We ran DFT-r2SCAN on Ti7C3N4 (space group R3m) and found that its density of states within about 0.4 eV of the Fermi level is 0.310 states/eV per atom.
We ran HSE06@PBE on CdAs2O6 (space group No. 162) and found that its computed smallest direct gap is 4.280 eV.
We ran DFT (LDA) on AlInB2N4 (space group No. 160) and found that its computed smallest direct gap is 0.962 eV.
We ran revPBE+D3(BJ) on ZnMg2O3 (space group No. 164) (+1% [0001] uniaxial strain) and found that its volume is 10 Å³ per atom.
When Pb2Cs2ClBr5 (space group No. 42) (-1.6% equibiaxial strain in (010)) is calculated with PBE0@PBE, the computed band gap is 2.9 eV.
We ran rSCAN on CoSi (space group Fm-3m) (remark: doubtful: it includes the strain energy of another functional's geometry) and found that its energy relative to the P213 structure is 755.5 meV/atom.
We ran DFT-PBE on Al2CuTi (space group No. 44) and found that its volume is 15 Å³ per atom.
We ran DFT-PBE on Zn5SSe3Te (space group No. 44) (remark: without LO-TO splitting) and found that its highest zone-center phonon frequency is 277 cm⁻¹.
In the lab, CsO2 (I4/mmm) at ambient pressure shows a volume of 24.55 Å³/atom (diffraction). When tetragonal CsO2 (space group No. 139) (pressurized to 0.5 GPa) is calculated with DFT-PBEsol, the volume is 22 Å³ per atom.
When AlYO3 (space group No. 167) is calculated with HSE06@PBE, the computed band gap is 7.0 eV.
When PbSi4C5 (space group No. 160) is calculated with GFN1-xTB (tight binding), the elastic constant C13 is 76.48 GPa, the elastic constant C33 is 393.4 GPa, the elastic constant C44 is 92.50 GPa, the Poisson's ratio (Hill average) is 0.240, the longitudinal speed of sound in a polycrystal is 8.053 km/s and the transverse speed of sound in a polycrystal is 4.712 km/s.
When AlRu8Nb3 (space group No. 160) is calculated with SevenNet-0 (machine-learned potential), the volume is 16 Å³ per atom.
When CaCu5-type Ni5La (space group No. 191) (-1% equibiaxial strain in (0001)) is calculated with DFT-PBEsol, the net magnetic moment is 0.2 μB per atom.
When NiCrC2O6 (space group No. 148) is calculated with DFT-PBE, the volume is 10 Å³ per atom.
Experiment gives Cd (P63/mmc) a volume of 21.59 Å³/atom (diffraction). We ran DFT-r2SCAN on Cd (space group No. 225) and found that its volume is 22 Å³ per atom.
We ran SevenNet-l3i5 (machine-learned potential) on GaInO3 (space group No. 155) and found that its formation energy is -1.7 eV per atom.